Formula, Space group, System, observed, Theory, Remark, Result
CsHgSbCl6, P312, -, -, DFT-PBEsol, without LO-TO splitting, highest-frequency Γ mode without LO–TO splitting 245 cm-1
ordered Hg0.5Cd0.5Se0.5Te0.5, P3m1, +1.2% axial strain in the [1-100] direction, -, SOGGA, -, ΔE vs. the undeformed cell 0.389 meV/atom; axial stress under uniaxial loading (tensile positive) 0.419 GPa
CrPt, P4/mmm, -2% uniaxial strain along [001], -, DFT-r2SCAN, -, magnetic moment 0.00 μB per atom
CH7Ga3O, P-1, at a pressure of 1.5 GPa, -, rVV10, doubtful, c lattice constant 8.339 Å
Ca2TaTiO6, R3, -, -, DFT-HSE06, -, N(E) within ~0.2 eV of EF 0.218 states/eV per atom
PdSe2, Pnnm, -, "PdSe2 (distorted pyrite-type orthorhombic, Pbca): density 6.77 g/cm³", DFT-r2SCAN, -, theoretical density 7.037 g/cm^3; mean distance to the closest neighbouring atom 2.459 Å; cell length a 5.101 Å; lattice constant b 6.190 Å; c lattice constant 3.951 Å; average distance from the Pd site to its 6 nearest neighbors 2.611 Å
ordered Rb0.4Na0.6Br, C2/m, +1% axial strain in the [001] direction, -, DFT-r2SCAN, "doubtful: differences from other cells or methods may come from unequal k-meshes, smearings or other settings", cell length a 15.76 Å; lattice constant b 4.472 Å; theoretical density 3.255 g/cm^3; shortest center-to-vertex distance in the Na coordination polyhedron 2.849 Å; maximum distance from Na to its first-shell neighbors 3.060 Å; mean lateral strain ε_lat -0.344 %
RuCo7, Pmmm, -, -, SevenNet-0 (machine-learned potential), -, heat of formation 0.06 eV atom⁻¹
GeAs4STe6, P-3m1, +1.5% biaxial strain in the (0001) plane, -, DFT (LDA), -, calculated band gap Eg 0.23 eV
Ca2Ir4InSi3, P-4m2, -, -, DFT-PBEsol, -, bulk elastic modulus 156 GPa
TiCo4Al3, P4/mmm, (110) in-plane biaxial strain of -1.2%, -, DFT-r2SCAN, -, strain perpendicular to the (110) plane 0.821 %
CsTaCl6, F-43m, -, -, DFT-PBEsol, without LO-TO splitting, highest-frequency Γ mode without LO–TO splitting 369 cm-1
WAu3, Pmmn, +0.75% uniaxial strain along [010], -, BLYP, -, N(E) within ~0.2 eV of EF 1.239 states/eV per atom; ΔE vs. the undeformed cell 0.347 meV/atom; axial stress under uniaxial loading (tensile positive) 0.796 GPa
VSiGe, P3112, -, -, PBEsol+SOC, -, N(E) within ~0.2 eV of EF 0.610 states/eV per atom
TiS3, P21/m, under +4.5% shear between [010] and [001], unstrained TiS3 (P21/m): optical gap 1.0 eV (rounded literature value), r2SCAN+D3(BJ), -, calculated band gap Eg 0.51 eV
Ti2TaNi, Ama2, -, -, DFT-r2SCAN, -, mean atomic volume 15.3 Å³/atom
thortveitite-type In2Si2O7, -, at a pressure of 3 GPa, "In2Si2O7 (C2/m): a = 6.626, b = 8.604, c = 4.707 Å (single crystal, 300 K, single-crystal X-ray diffraction, on the paper's own axes); In2Si2O7 (C2/m) at ambient pressure: density 5112 kg/m³, or 5.112 g/cm³", DFT-HSE06, -, cell length a 6.601 Å; lattice constant b 8.580 Å; c lattice constant 4.688 Å; theoretical density 5.101 g/cm^3; mean distance to the closest neighbouring atom 1.707 Å; average distance from the In site to its 6 nearest neighbors 2.161 Å
NiAgF4, Cmmm, -, -, DFT-HSE06, "doubtful: the cells may be in different spin or electronic states, so their differences needn't come from the stated change", calculated band gap Eg 1.73 eV
Au3Cu2, R-3m, fixed Pd3Cu2 cell, -, WC, -, calculated band gap Eg 0.00 eV
C4H6I2N2Zn, Cmcm, -, -, HSE06+D3, -, calculated smallest direct gap 5.125 eV
MgPd5Al4, P4/mmm, -, -, DFT (LDA), -, N(E) within ~0.2 eV of EF 0.340 states/eV per atom
KLaSb, Imm2, at a pressure of 6 GPa, -, DFT-PBEsol, -, mean atomic volume 30.1 Å³/atom
coesite (SiO2), C2/c, +0.8% biaxial strain in the (010) plane, "unstrained SiO2 (P42/mnm): optical gap 8.75 eV (single crystal, 290 K, optical absorption threshold)", GW (G0W0@r2SCAN), -, calculated smallest direct gap 9.057 eV
AgZn2GaO4, I-42m, -, -, DFT-PBEsol, -, heat of formation -1.32 eV atom⁻¹